A two-dimensional crystal of WSeS (P-3m1) (5 layers) was studied in PBE+D3(BJ), where its calculated band gap equals 0.80 eV. Experiment gives WSeS (P3m1) an optical gap of 1.89 eV (film, 1 layer, 4 K, reflectance contrast and photoluminescence).